According to PET-OMAD-S (machine-learned potential), SrMg2InSn (I4mm) has a bulk modulus of 38 GPa.
According to r²SCAN, MgZn2S2Te (Imm2) has a mean lattice thermal conductivity at 300 K of 9.199 W/(m K) and a mean lattice thermal conductivity at 300 K with a single isotope of each element of 9.562 W/(m K).
At the r²SCAN level, Sn2Si2Ge (R3m) (uniaxial [0001] strain of -0.8%) shows a mean transverse strain of 0.146 %.
At the HISS level, MgRuGa (Pmmm) (+1.6% biaxial strain parallel to (100)) (remark: without LO-TO splitting) shows a top optical phonon of 295 cm-1.
At the r²SCAN level, Zr5Hg (P4/mmm) (in the unit cell of Zr5Zn) shows a density of states within about 0.2 eV of the Fermi level of 1.246 states/eV per atom.
At the PBEsol level, xenotime-type lutetium phosphate (under 4 GPa) (remark: without LO-TO splitting) shows a top optical phonon of 1070 cm-1. When LuPO4 (I41/amd) at ambient pressure is measured, the highest zone-centre phonon is 1069 cm⁻¹ (single crystal, polarized micro-Raman at room temperature).
According to AM05, SrCaO2 (R-3m) has a mean electron mass of 0.51 m_e.
At the DD-PBE0 level, BaBeSnO4 (Cm) shows a calculated smallest direct gap of 5.655 eV.